DFT results

Calculations on W$_2$Mo$_2$C$_3$O$_2$ (space group R$\bar{3}$m) with r²SCAN yield a magnetic moment of 0.00 μB/atom.

With rev-vdW-DF2, we obtain for ordered Hf$_{0.5}$Zr$_{0.5}$Se$_2$ (space group P2/m) a magnetic moment of 0.00 μB/atom.

With r2SCAN+rVV10, we obtain for NaGd$_2$O$_2$ (space group I4/mmm) a bulk modulus of 29 GPa.

With r2SCAN+rVV10, we obtain for ordered CdSn$_{0.5}$Si$_{0.5}$As$_2$ (space group I$\bar{4}$) a volume of 25.8 Å³/atom.

Calculations on NbMo$_2$O$_6$ (space group P4$_2$/mnm) with r2SCAN+rVV10 yield a volume of 11.4 Å³/atom.

With r²SCAN, we obtain for TiZnSb (space group P4/nmm) a bulk modulus of 88 GPa.

With r²SCAN, we obtain for Mg6ZrO8 (space group Fm-3m) a formation energy of -2.99 eV/atom.

With PBEsol ΔSCF, scaled to measurement, we obtain for RbYSiS$_4$ (space group P2$_1$) an estimated energy of Ce³⁺'s lowest 4f-5d absorption of 2.93 eV.

Calculations on the (0 0 1) surface of Ba$_4$P$_2$S (space group Pnma) with r²SCAN (remark: on (001), with the saddle 0.04 eV below the gas) yield a barrier to splitting gaseous H2 in r2SCAN of 0 eV.

Calculations on Be19SiS19 (space group P3) with r²SCAN yield a density of 2.34 g/cm³, an energy above competing phases of 93 meV/atom and a cohesive energy of 4.50 eV/atom.

Calculations on SrYPd$_6$ (space group P4/mmm) with r²SCAN yield a volume of 17.9 Å³/atom.

With HSE06, we obtain for BaZnO$_2$ (space group I$\bar{4}$2d) a computed least direct gap of 3.94 eV.

Calculations on Dy$_3$ScS$_6$ (space group Ia$\bar{3}$) with r²SCAN yield a formation energy of -2.35 eV/atom.

With r2SCAN+rVV10, we obtain for PtSnO$_4$ (space group Pnma) a density of 8.93 g/cm³, an energy above competing phases of 39 meV/atom and a cohesive energy of 4.77 eV/atom.

With r2SCAN+rVV10, we obtain for the (0001) surface of NaIrS$_2$ (space group R$\bar{3}$m) a surface energy of 0.77 J/m2.

With r²SCAN, we obtain for the (10$\bar{1}$1) surface of Ag$_8$Ru$_8$O$_{27}$ (space group R3m) a surface energy of 0.96 J/m2.

Calculations on Rb$_3$LaO$_3$ (space group C2/m) with HSE06 yield a computed least direct gap of 3.22 eV and a computed band gap with spin-orbit coupling of 2.96 eV.

Calculations on Al$_3$PSe$_3$ (space group Cmc2$_1$) with r²SCAN yield a shear modulus of 32 GPa and a Young's modulus of 81 GPa.

Calculations on RuBr$_2$ (space group P$\bar{3}$m1) with optB86b-vdW yield a density of 6.32 g/cm³ and an energy above competing phases of 187 meV/atom.

Calculations on NaLaTi$_2$Bi$_2$O$_2$ (space group P4/nmm) with r2SCAN+rVV10 yield a shear modulus of 38 GPa and a Young's modulus of 95 GPa.

Calculations on Ca9Nb2O9 (space group I4/mmm) with r²SCAN yield a formation energy of -2.80 eV/atom.

Calculations on the (1 0 2) surface of Cd$_2$GeTe$_4$ (space group P$\bar{4}$2m) with r2SCAN+rVV10 yield a surface energy of 0.46 J/m2.

With r2SCAN+rVV10, we obtain for PaF5 (space group Cmcm) a volume of 13.8 Å³/atom.

Calculations on NaSr$_3$AlSb$_2$Se$_2$ (space group P2/m) with r²SCAN yield a computed least direct gap of 0.93 eV.